Simulation summary

HSE06 hybrid DFT run on Ge3Si (P21/m), Ga_Ge (site 4 of 6), 1 in 24 finished: calculated width of the largest electronic gap close to EF = 0.620 eV, calculated HOMO-LUMO gap = 0.000 eV
r2SCAN meta-GGA run on Na2Li2NpO5 (Cm) (remark: doubtful) finished: calculated width of the largest electronic gap close to EF = 1.921 eV
HSE06 hybrid DFT run on NaGdSe2 (R-3m), S substituting for Se, 12.5% S finished: calculated width of the largest electronic gap close to EF = 2.354 eV, calculated HOMO-LUMO gap = 2.354 eV, net spin magnetization integrated over the cell = 28 μ_B, highest spin moment of any atom = 7.029 μ_B
HSE06 hybrid DFT run on Al6BAs7 (R3m) finished: calculated width of the largest electronic gap close to EF = 1.086 eV, calculated HOMO-LUMO gap = 1.086 eV
optB88-vdW run on Ba2BiTaO6 (C2/m), Lu_Ba, 1 in 6 finished: calculated width of the largest electronic gap close to EF = 1.635 eV, calculated HOMO-LUMO gap = 0.000 eV [measured: Ba2BiTaO6 (R-3): band gap = 3.2 eV (film, 40 nm, optical absorption)]
HISS run on KP2BiS6 (P21), neutral V_P (site 2 of 2), 40-atom cell finished: calculated width of the largest electronic gap close to EF = 2.107 eV, calculated HOMO-LUMO gap = 2.107 eV, net spin magnetization integrated over the cell = 1 μ_B, highest spin moment of any atom = 0.527 μ_B [measured: undoped KP2BiS6 (P21): band gap = 2.3 eV (powder, 295 K, UV-vis diffuse reflectance)]
HSE06 hybrid DFT run on 15R-ZnS (R3m) finished: calculated width of the largest electronic gap close to EF = 3.439 eV, calculated HOMO-LUMO gap = 3.439 eV [measured: ZnS (phase not stated): band gap = 3.6 eV (bulk)]
DD-PBE0 run on double perovskite Ca2FeSbO6, Mn_Fe, 1 in 4 (remark: not the ground state) finished: calculated width of the largest electronic gap close to EF = 2.131 eV, calculated HOMO-LUMO gap = 2.131 eV, net spin magnetization integrated over the cell = 19 μ_B, highest spin moment of any atom = 4.118 μ_B
r2SCAN meta-GGA run on Ga6P2As3Sb (Pmm2) finished: calculated width of the largest electronic gap close to EF = 0.719 eV, calculated HOMO-LUMO gap = 0.719 eV
r2SCAN meta-GGA run on LuScO2 (R-3m), S_O, 12.5% S finished: calculated width of the largest electronic gap close to EF = 0.282 eV
revTPSS run on Si2CN4 (Aea2), Pt_Si, 12.5% Pt (remark: doubtful) finished: calculated width of the largest electronic gap close to EF = 1.440 eV
HSE06 hybrid DFT run on monoclinic zinc diarsenide, Ni_Zn (site 1 of 2), 1 in 8 (remark: doubtful: the moment doesn't fit the electron count, so bands are partly filled on this k-mesh) finished: calculated width of the largest electronic gap close to EF = 0.372 eV, calculated HOMO-LUMO gap = 0.000 eV, net spin magnetization integrated over the cell = 0.750 μ_B, highest spin moment of any atom = 0.731 μ_B [measured: undoped ZnAs2 (monoclinic, P21/c): band gap = 1.05 eV (exciton optical spectroscopy)]